Computed values

In the lab, unstrained InSb (cubic, F-43m) shows a band gap of 0.18 eV (300 K). Calculations on zinc-blende InSb in F-43m (-0.8% biaxial strain in the (110) plane) with HSE06 yield a theoretical E$_{g}$^dir of 0.376 eV, an energy difference ΔE with respect to the unstrained lattice of 1.608 meV/atom and an average in-plane stress (tensile positive) of -0.799 GPa. With CAM-B3LYP, we obtain for C$_{2}$H$_{6}$Mg in P2$_{1}$/c, no. 14 a theoretical E$_{g}$^dir of 8.029 eV. Calculations on C8H10ClN3O in P-1 (at 1 GPa) with HSE06+D3(BJ) yield a theoretical E$_{g}$^dir of 3.721 eV. Calculations on ordered In$_{0.2}$Al$_{0.8}$Sb in Imm2, no. 44 with revM06 yield a theoretical E$_{g}$^dir of 2.892 eV. In the lab, TaKO3 (Pm-3m) shows a smallest direct gap of 4.15 eV (295 K, spectroscopic ellipsometry). With optB88-vdW, we obtain for cubic perovskite TaKO$_{3}$ (Pm-3m starting model) a theoretical E$_{g}$^dir of 2.724 eV. With HSE06, we obtain for TcCsF$_{6}$ in R$\bar{3}$m, no. 166 (remark: doubtful: a missing or small moment may come from starting with too little spin, or none) a theoretical E$_{g}$^dir of 2.381 eV. Calculations on PO$_{2}$ in P2$_{1}$/c, no. 14 with DD-r²SCANH yield a theoretical E$_{g}$^dir of 7.979 eV. With LDA, we obtain for CS$_{2}$ in Cmce, no. 64 (at a pressure of 0.5 GPa) (remark: doubtful: it relaxed to a cell whose proportions differ from the given one's by over 8%) a theoretical E$_{g}$^dir of 2.149 eV. Calculations on PdRuHf$_{2}$P$_{2}$ in I$\bar{4}$2d, no. 122 with PBEsol yield a theoretical E$_{g}$^dir of 0.776 eV. With vdW-DF, we obtain for Sc4Se3Te3 in R-3m (+1.5% biaxial strain in the (0001) plane) a theoretical E$_{g}$^dir of 1.082 eV. Experiment gives Al0.5Ga1.5O3 (alloy, monoclinic beta, C2/m) a band gap of 5.15 eV (film, XPS energy loss onset). With HSE06@PBE, we obtain for ordered Al$_{0.5}$Ga$_{1.5}$O$_{3}$ in R3, no. 146 (+2% equibiaxial strain in (0001)) a theoretical E$_{g}$^dir of 4.763 eV. In experiments on SnO2 (P42/mnm), the band gap is 3.8 eV (rutile, powder, UV-vis-NIR diffuse reflectance). Calculations on cassiterite (SnO$_{2}$) with HSE06 yield a theoretical E$_{g}$^dir of 2.927 eV and a direction-averaged hole mass m$_{h}$ (harmonic mean) of 1.333 m_0. Calculations on ZnCa$_{2}$NSb in P2$_{1}$/m, no. 11 (+1% equibiaxial strain in (100)) with SCAN0 yield a theoretical E$_{g}$^dir of 2.288 eV. Calculations on Ba4Bi2S in I4/mmm (at 1.5 GPa) with PBEsol yield a theoretical E$_{g}$^dir of 0.419 eV. As measured, unstrained CdTe (zinc blende, F-43m) has a band gap of 1.5 eV. With B3LYP, we obtain for zinc-blende CdTe (shear strain of +3% between the [001] and [110] directions) a theoretical E$_{g}$^dir of 1.688 eV. Calculations on MnBeS$_{2}$ in I$\bar{4}$2d, no. 122 (at a pressure of 3 GPa) with HSE06 yield a theoretical E$_{g}$^dir of 3.822 eV, a highest spin magnetic moment among all atomic sites of 4.374 μ_B and a median optical transition energy of 8.411 eV.